{"formula": "Ti2Os", "sg": "P-3m1", "xc": "r2SCANh", "calculated energy band gap [eV]": 0.00}
{"formula": "Cs2KSb", "sg": "P63/mmc", "xc": "HSE06 hybrid DFT", "calculated energy band gap [eV]": 0.83}
{"formula": "NaBi(IO3)4", "sg": "Cc", "xc": "HSE06 hybrid DFT", "calculated energy band gap [eV]": 4.41}
{"formula": "Cu2WTe4", "sg": "I-42m", "xc": "HSE06 hybrid DFT", "calculated energy band gap [eV]": 1.11}
{"formula": "CaY2H4O2", "sg": "I4/mmm", "xc": "HSE06 hybrid DFT", "calculated energy band gap [eV]": 1.68}
{"formula": "SnI2", "sg": "Pmma", "xc": "HSE06 hybrid DFT", "calculated energy band gap [eV]": 1.78, "measured": "SnI2 (C2/m): optical gap 2.57 eV (the direct exciton band, at 13 K, by polarised reflectivity, on a single crystal)"}
{"formula": "Ba7Be2O6Te3", "sg": "R-3m", "xc": "HSE06 hybrid DFT", "calculated energy band gap [eV]": 3.29}
{"formula": "Mg2SbI", "sg": "I-42d", "xc": "HSE06 hybrid DFT", "calculated energy band gap [eV]": 2.29}
{"formula": "PtSi2As2", "sg": "Pmmn", "xc": "HSE06 with spin-orbit coupling", "calculated energy band gap [eV]": 1.15}
{"formula": "C14 Laves phase Na2Ba", "sg": "P63/mmc", "xc": "r2SCAN meta-GGA", "calculated energy band gap [eV]": 0.00}
{"formula": "Li3YBi2Se2S4", "sg": "P-3m1", "xc": "r2SCAN meta-GGA", "calculated energy band gap [eV]": 1.88}
{"formula": "Sr2RhTaO6", "sg": "I4/m", "xc": "HSE06 hybrid DFT", "calculated energy band gap [eV]": 3.03}
{"formula": "Ra2P2S6", "sg": "R-3m", "xc": "G0W0 with spin-orbit coupling", "calculated energy band gap [eV]": 4.09}
{"formula": "SrBi", "sg": "Fm-3m", "xc": "r2SCAN meta-GGA", "calculated energy band gap [eV]": 0.00}
{"formula": "MgIr2B2", "sg": "P4/nmm", "xc": "r2SCAN meta-GGA", "calculated energy band gap [eV]": 0.00}
{"formula": "MgPtI6", "sg": "P-31m", "xc": "HSE06 hybrid DFT", "calculated energy band gap [eV]": 1.58}
{"formula": "barium trisulfide", "sg": "P21212", "xc": "HSE06 hybrid DFT", "calculated energy band gap [eV]": 1.99, "measured": "BaS3 (P-421m): band gap 2.51 eV (nanostructure, diffuse reflectance)"}
{"formula": "SrCo4Si2P10", "sg": "Pnnm", "xc": "r2SCAN meta-GGA", "calculated energy band gap [eV]": 0.00}
{"formula": "MgPtGa2", "sg": "F-43m", "xc": "r2SCAN meta-GGA", "calculated energy band gap [eV]": 0.00}
{"formula": "NbSbO4", "sg": "C2/c", "xc": "HSE06 hybrid DFT", "calculated energy band gap [eV]": 2.57, "measured": "NbSbO4 (Pna21): band gap 3.12 eV (powder)"}
{"formula": "KLi6TaO6", "sg": "R-3m", "xc": "r2SCAN meta-GGA", "calculated energy band gap [eV]": 5.03}
{"formula": "K2Na2BeP2", "sg": "R-3m", "xc": "r2SCAN+rVV10", "calculated energy band gap [eV]": 1.53}
{"formula": "Sc(ClO2)3", "sg": "R32", "xc": "GW (G0W0@r2SCAN)", "calculated energy band gap [eV]": 6.37}
{"formula": "tungsten dioxide", "sg": "P63/mmc", "xc": "HSE06+D3", "calculated energy band gap [eV]": 1.66}
{"formula": "CdIBr", "sg": "P63mc", "xc": "DD-r2SCANH with spin-orbit coupling", "calculated energy band gap [eV]": 3.70}
{"formula": "dipotassium oxalate", "sg": "Cmmm", "xc": "HSE06 hybrid DFT", "calculated energy band gap [eV]": 4.49}
{"formula": "BaSnTeS", "sg": "P4mm", "case": "start: r²SCAN", "xc": "GW (G0W0@r2SCAN)", "calculated energy band gap [eV]": 0.95}
{"formula": "LuBi2ScO6", "sg": "R3", "xc": "HSE06 hybrid DFT", "calculated energy band gap [eV]": 4.23}
{"formula": "LiRuCuSi", "sg": "F-43m", "xc": "r2SCAN meta-GGA", "calculated energy band gap [eV]": 0.00}
{"formula": "Na2Ta2O5F2", "sg": "P21", "xc": "HSE06 hybrid DFT", "calculated energy band gap [eV]": 4.57}
{"formula": "Sr2PbSe3", "sg": "I4/mmm", "xc": "an optimally tuned hybrid with spin-orbit coupling", "calculated energy band gap [eV]": 1.58}
{"formula": "Cs2TiWN4", "sg": "I-4", "xc": "HSE06 hybrid DFT", "calculated energy band gap [eV]": 2.48}